Computed values

## CaYPd4Si2P2 [P4mm]
r2SCAN results
length of lattice vector a: 4.104 Å
unit-cell parameter c: 9.976 Å
crystal density: 6.648 g/cm3
mean nearest-neighbor separation: 2.484 Å
min. Ca–1NN distance: 3.079 Å
longest Ca–neighbour distance in the first coordination sphere: 3.257 Å

## Br [Immm]
rVV10 results
remark: doubtful
ΔE (vs. Cmce phase): 112.0 meV atom⁻¹

## CrFe5Al4 [P4/mmm]
SevenNet-l3i5 (machine-learned potential) results
mean atomic volume: 11.7 Å^3/atom

## TlPS3 [Immm]
LDA results
remark: doubtful: it relaxed to a cell whose proportions differ from the given one's by over 8%
heat of formation: -0.38 eV per atom

## Ta2Mn3Al [Cmmm], +2.4% biaxial strain in the (001) plane
MACE-MPA-0 (machine-learned potential) results
mean atomic volume: 14.3 Å^3/atom

## calcia
DD-r²SCANH results
computed bandgap energy: 6.51 eV
experimental value: band gap = 6.9 eV (direct, optical)

## potassium tetrahydridozincate [I4/mmm]
PBEsol results
C33: 35.91 GPa
C44: 14.20 GPa
Poisson's ratio (Voigt–Reuss–Hill average): 0.206
speed of sound (longitudinal, polycrystalline): 4.401 km/s
S-wave velocity of the polycrystalline material: 2.678 km/s
Debye temperature Θ_D from the average sound velocity: 365.5 K

## TaRuFeIn [F-43m]
PET-OMat-S (machine-learned potential) results
arithmetic mean of the Voigt and Reuss shear moduli: 99.69 GPa
E_Hill: 257.1 GPa
C11: 321.3 GPa
C12: 145.1 GPa
C44: 108.3 GPa
Poisson's ratio (Voigt–Reuss–Hill average): 0.290

## AgBGeSe4 [I-4]
MACE-MPA-0+D3(BJ) (machine-learned potential) results
bulk modulus B: 46 GPa

## MnCoTiSi2 [I-4m2]
r2SCAN results
remark: doubtful
C44: 74.43 GPa
m_L (most magnetic element): 0.022 μB
Poisson's ratio (Voigt–Reuss–Hill average): 0.285
speed of sound (longitudinal, polycrystalline): 6.627 km/s
S-wave velocity of the polycrystalline material: 3.636 km/s
Debye temperature Θ_D from the average sound velocity: 507.3 K

## cesium hexafluorohafnate [Fm-3m]
SevenNet-0 (machine-learned potential) results
arithmetic mean of the Voigt and Reuss shear moduli: 4.94 GPa
E_Hill: 13.16 GPa
C11: 19.61 GPa
C12: 9.88 GPa
C44: 4.98 GPa
Poisson's ratio (Voigt–Reuss–Hill average): 0.333

## Mg2Cd2ZnSe5 [Imm2]
r²SCAN0 results
computed bandgap energy: 3.35 eV

## Cs4Pb4I3Cl9 [Pm], +3% biaxial strain in the (100) plane
mBEEF results
computed bandgap energy: 3.02 eV

## palladium ditelluride [Pa-3]
LDA results
mean atomic volume: 23.7 Å^3/atom
experimental value: PdTe2 (P-3m1): volume = 23.90 Å³/atom (113 K, diffraction)

## CoFe [P-3m1]
TASK results
remark: not the ground state
computed bandgap energy: 0.00 eV
experimental value: CoFe (phase not stated): band gap = 0 eV (metallic, no gap)

## C6H16CoN10O8 [P-1], +2.4% biaxial strain in the (001) plane
r²SCAN+D3(BJ) results
mean atomic volume: 8.7 Å^3/atom
experimental value: unstrained C6H16CoN10O8 (P-1): volume = 8.76 Å³/atom (193 K, diffraction)